Calculated properties

Formula  Space group  Case  Theory  Remark  Result  experiment
WMoS<sub>2</sub>Se<sub>2</sub>  P-6m2, hexagonal  (0001) biaxial strain, ε = +0.5%  GFN1-xTB (tight binding)  doubtful: it relaxed to a cell whose proportions differ from the given one's by over 8%  calculated smallest valence-to-conduction band gap at the same k-point 0.474 eV  WMoS2Se2 (alloy, P63/mmc): optical gap = 1.74 eV (nanostructure, UV-Vis absorbance)
beta-GaS  P63/mmc  started as P63/mmc  GW (G₀W₀@PBE)  -  calculated smallest valence-to-conduction band gap at the same k-point 2.781 eV  smallest direct gap = 2.92 eV (modulated reflectance at room temperature)
Ga<sub>3</sub>Al<sub>2</sub>Sb<sub>5</sub>  R3m, rhombohedral  +1.5% uniaxial strain parallel to [11-20]  MACE-MPA-0 (machine-learned potential)  -  strain energy 1.416 meV/atom; longitudinal stress in uniaxial tension (+) or compression (−) 1.008 GPa  -
L10 FePt  -  (001) biaxial strain, ε = -1%  LDA  without LO-TO splitting  highest phonon wavenumber at q = 0 (without LO–TO splitting) 242 cm-1  -
CuSn<sub>4</sub>  Ccce, orthorhombic  -  PBEsol  -  bulk elastic modulus 62 GPa  -
WMo<sub>3</sub>SSe<sub>7</sub>  -  sheet, biaxial in-plane strain ε = +2%  LAK  doubtful  electron affinity 4.41 eV  -
RuCo<sub>2</sub>NiSi<sub>8</sub>  Cm, monoclinic  at p = 4 GPa  LDA  -  calculated bandgap energy 0.00 eV  -
Cs<sub>3</sub>BiSbCl<sub>9</sub>  P3m1, trigonal  -  PBEsol  -  atomic volume 33.2 Å³ per atom  -
Ru2GeSi  P21  +0.8% uniaxial strain along [010]  PBE  -  distance from ruthenium to the furthest atom in its first coordination sphere 2.986 angstrom; ⟨ε<sub>⊥</sub>⟩ -0.287 %  -
MgCdZn<sub>2</sub>Te<sub>4</sub>  Pm, monoclinic  -  MACE-MPA-0+D3(BJ) (machine-learned potential)  -  bulk elastic modulus 45 GPa  -
M'-YTaO<sub>4</sub>  -  starting from the P2/c structure  MACE-MPA-0 (machine-learned potential)  -  atomic volume 12.7 Å³ per atom  volume = 12.21 Å³/atom (diffraction)
wurtzstannite Ag<sub>2</sub>ZnSnS<sub>4</sub>  -  -  LDA  -  atomic volume 21.6 Å³ per atom  -
GeSi2O6  C222  at 12 GPa  PBEsol  -  distance from silicon to the furthest atom in its first coordination sphere 1.596 angstrom; ΔV/V<sub>0</sub> -9.702 %  -
YScGaN<sub>3</sub>  P3m1, trigonal  -  PBE  doubtful: it includes the strain energy of another functional's geometry  ΔH<sub>f</sub> -1.12 eV per atom  -
RbKCl2  P4/mmm  +0.5% uniaxial strain along [100]  PBE  -  calculated smallest valence-to-conduction band gap at the same k-point 4.872 eV  -
Ba<sub>3</sub>SrNb<sub>2</sub>O<sub>9</sub>  P6<sub>3</sub>/mmc, hexagonal  at p = 2 GPa  PBE  doubtful  electron effective mass m* 1.55 m0  -